DFT results

Q: What does r2SCAN+rVV10 give for 1T-PtSe2 (P-3m1) (under +1.5% shear between [1-100] and [0001])?
A: The density of states within about 0.2 eV of the Fermi level is 0.199 states/eV per atom.

Q: What does SCAN give for N5Ti3Zr2 (C2/m) (4.5 GPa)?
A: The density of states within about 0.2 eV of the Fermi level is 0.394 states/eV per atom.

Task: estimate the revTPSS result for Al2Co4NbTi (P4/mmm).
Answer: density of states within about 0.2 eV of the Fermi level 0.410 states/eV per atom, spin polarisation near the Fermi level 99.93 % and largest spin moment on one atom 0.864 μB

Task: estimate the PBE+D3(BJ) result for AlBr2Cl2Cu (Cm) (under uniaxial strain of -2% in the [010] direction).
Answer: energy relative to the unstrained cell 2.211 meV/atom and uniaxial stress, positive in tension -1.494 GPa

In the lab, Ni (Fm-3m) shows a shear modulus of 76 GPa (electroformed), a Young's modulus of 214 GPa (fcc) and a C11 of 261 GPa.
Task: estimate the rev-vdW-DF2 result for Ni (Fm-3m).
Answer: density of states within about 0.2 eV of the Fermi level 1.684 states/eV per atom, mean Fermi velocity 2.798 10⁵ m/s, spin polarisation near the Fermi level -80.11 %, shear modulus (Hill average) 97.06 GPa, Young's modulus (Hill average) 252.0 GPa and elastic constant C11 287.7 GPa

Task: estimate the PET-OMat-S (machine-learned potential) result for K2NiO2 (I4/mmm) (-3% equibiaxial strain in (001), other strain components zero).
Answer: lowest optical phonon at the zone centre (negative if imaginary) 93.37 cm⁻¹

Task: estimate the DFT (PBEsol) result for 4H-CSi (initialized in form 2 of P63mc).
Answer: energy relative to the P3m1 structure -0.63 meV/atom

Q: What does DFT (PBE) give for Co3Li4MoP4 (Amm2)?
A: The energy of formation is -0.7 eV/atom.

In the lab, BrCs (Pm-3m) shows a Debye temperature of 125 K.
Q: What does PET-MAD-S 1.6 (machine-learned potential) give for rock salt BrCs?
A: The elastic Debye temperature is 111.5 K.

Task: estimate the DFT-LDA result for BiSe4Ta (P-6m2) (remark: doubtful: it includes the strain energy of another functional's geometry).
Answer: energy of formation -0.3 eV/atom

In experiments on CdCl3Cs (Pm-3m), the volume is 28.12 Å³/atom (diffraction).
Task: estimate the MS2 result for cubic CdCl3Cs (Pm-3m).
Answer: volume 29 Å³/atom

Q: What does DFT-LDA give for Cs4F2ICl (P4/mnc) (remark: doubtful: it includes the strain energy of another functional's geometry)?
A: The energy of formation is -2.3 eV/atom.

Task: estimate the DFT (PBEsol) result for TiNbCo4 (F-43m).
Answer: spin polarisation near the Fermi level -1.28 %

Q: What does MACE-MPA-0 (machine-learned potential) give for BrINa6O2 (P4/mmm) ((100)-plane biaxial strain: +0.5%)?
A: The volume is 21 Å³/atom.

Task: estimate the PET-OMAD-S (machine-learned potential) result for scheelite-type BaO4W (I4_1/a).
Answer: volume 17 Å³/atom

Q: What does DFT (PBEsol) give for In3GaN4 (Cm) (-1.2% biaxial strain in the (100) plane)?
A: The volume is 14 Å³/atom.

Q: What does revPBE give for ScInAl2N4 (Pm) (+2.4% uniaxial strain along [010])?
A: The calculated band gap is 2.2 eV.

Q: What does vdW-DF give for Li2BiAsF12 (P-1) (+0.5% uniaxial strain along [001])?
A: The calculated smallest direct gap is 2.582 eV.

Task: estimate the rev-vdW-DF2 result for PtSe2Te4W2 (P3m1) (at the lattice parameters of Cr2PtSe2Te4) (remark: doubtful).
Answer: density of states within about 0.2 eV of the Fermi level 0.390 states/eV per atom

Task: estimate the DFT (PBEsol) result for a 2D slab of GaSbSe2Te (biaxial strain ε_∥ = +4.5%).
Answer: energy relative to the unstrained cell 27.85 meV/atom and mean in-plane stress, positive in tension 3.439 N/m

Task: estimate the PET-OMat-S (machine-learned potential) result for Cs2TlNiF6 (Fm-3m).
Answer: lowest optical phonon at the zone centre (negative if imaginary) 66.17 cm⁻¹

Task: estimate the GW (G0W0@LDA) result for AlN2Sc (P4/mmm) ((100)-plane biaxial strain: +1.2%).
Answer: calculated smallest direct gap 1.705 eV

Task: estimate the DFT (PBE) result for N5Nb4Zr (R-3m) (remark: doubtful: it includes the strain energy of another functional's geometry).
Answer: energy of formation -1.3 eV/atom

Q: What does RPBE give for AlCuTi2 (Pmmm) (at the lattice parameters of Mn2CuAl)?
A: The calculated band gap is 0.0 eV.